[LDA (VWN)] 2H-TaSe2 [P63/mmc], -3% uniaxial strain along [11-20]: density of states within about 0.2 eV of the Fermi level = 0.814 states/eV per atom
[vdW-DF-C09] Cu1 Hg2 In1 S4 [Cm], -1.2% (100) biaxial strain: volume = 22.4 Å³ per atom
[HSE06] Hg1 S2 Te3 Zn4 [Cm]: volume = 26.2 Å³ per atom
[r²SCAN] C6H28N6S6Ge2 [P-1]: static permittivity = 5.6
[GGA-PBEsol] Au2 La1 Mg1 Zn2 [C2/m] (remark: doubtful: it relaxed to a cell whose proportions differ from the given one's by over 8%): volume = 19.9 Å³ per atom
[GGA-PBEsol] CaAl2S4 (calcium thioaluminate) [I4/m]: calculated smallest direct gap = 3.534 eV [observed: CaAl2S4 (Fddd): optical gap = 4.83 eV (at 13 K, by optical absorption, on a single crystal)]
[HSE06] Ca2 O8 Se1 W1 [P2/c], ε_[100] = +2.25%, uniaxial: lattice constant a = 5.283 Å, lattice constant b = 11.47 Å, lattice constant c = 5.155 Å, density = 5.007 g/cm³, mean distance to the nearest neighbour = 1.837 Å, shortest distance from O to its first shell of neighbours = 1.648 Å
[SCAN] ScAg2AsS4 [P2/m]: calculated smallest direct gap = 0.858 eV
[r²SCAN] BaMgIn3 [I-4m2], at 1 GPa: lattice constant a = 4.795 Å, lattice constant c = 12.51 Å, density = 5.842 g/cm³, mean distance to the nearest neighbour = 3.052 Å, shortest distance from In to its first shell of neighbours = 2.850 Å, longest distance from In to its first shell of neighbours = 2.941 Å
[GGA-PBEsol] LaCoSi2 [Cmcm]: density of states within about 0.2 eV of the Fermi level = 0.583 states/eV per atom, spin polarisation near the Fermi level = 21.51 %, largest spin moment on one atom = 0.426 μB
[GGA-PBEsol] Ba2 Cd1 Ga7 [P-4m2]: energy of formation = -0.45 eV per atom
[OFR2] VZnGa [P63/mmc], at 6 GPa: net moment = 0.37 μB per atom
[MS1] β-gallium(II) sulfide, ε_[11-20] = -1.5%, uniaxial: calculated smallest direct gap = 2.450 eV [observed: unstrained GaS (P63/mmc): smallest direct gap = 2.92 eV (modulated reflectance at room temperature)]
[r²SCAN] Cu1 La2 Sn6 [Amm2], +1% (001) biaxial strain: longest distance from Cu to its first shell of neighbours = 2.641 Å, strain normal to the (001) plane = -0.543 %
[SevenNet-0 (machine-learned potential)] SrAuSi2 [Cmcm]: volume = 21.5 Å³ per atom
[GGA-PBEsol] chalcopyrite CuBSe2 [I-42d], biaxially strained by -4.5% in the (001) plane, cell otherwise fixed (remark: doubtful): mean electron mass = 0.41 electron masses
[AM05] Ga3 O2 Y6 [I4/mmm]: density of states within about 0.4 eV of the Fermi level = 0.444 states/eV per atom
[PET-OMat-S (machine-learned potential)] Cu2 In2 Ni1 Rh1 Zr2 [P-4m2]: lowest optical phonon at the zone centre (negative if imaginary) = 43.11 cm⁻¹
[rVV10] C2H8Cl2N4S2Zn [P-1]: shear modulus (Hill average) = 6.15 GPa, Young's modulus (Hill average) = 15.93 GPa, Poisson's ratio (Hill average) = 0.296
[r²SCAN] Hg1 S2 Se3 Zn4 [R3m], -2.4% (10-10) biaxial strain: volume = 22.1 Å³ per atom
[GGA-PBEsol] Mn3Pt [Pm-3n] (remark: not the ground state): net moment = 0.35 μB per atom
[GGA-PBEsol] tetragonal InTe [I4/mcm], -0.8% biaxial strain in the (100) plane: calculated band gap = 0.00 eV [observed: unstrained InTe (tetragonal TlSe-type, I4/mcm): band gap = 0.4 eV (77 K, scanning tunnelling spectroscopy)]
[SevenNet-l3i5 (machine-learned potential)] Ir2 Ni1 Si1 Ti3 Zn2 [Amm2]: shear modulus (Hill average) = 47.62 GPa, Young's modulus (Hill average) = 130.2 GPa, Poisson's ratio (Hill average) = 0.367, longitudinal speed of sound in a polycrystal = 4.863 km/s, transverse speed of sound in a polycrystal = 2.230 km/s, elastic Debye temperature = 307.8 K
[r²SCAN] Cr2 Mn1 Pb1 Se6 [R3]: volume = 22.5 Å³ per atom